Benchmark for K2MnTe2 (Ibam)

### Volume
| source | value | notes |
|---|---|---|
| r2SCAN+rVV10 | 35.45 Å³/atom | calculated |
| PET-OMat-S (machine-learned potential) | 37.53 Å³/atom | calculated |
| DFT (PBE) | 36.68 Å³/atom | calculated |
| r2SCAN meta-GGA | 36.44 Å³/atom | calculated |
| measured | 36.25 Å³/atom | diffraction |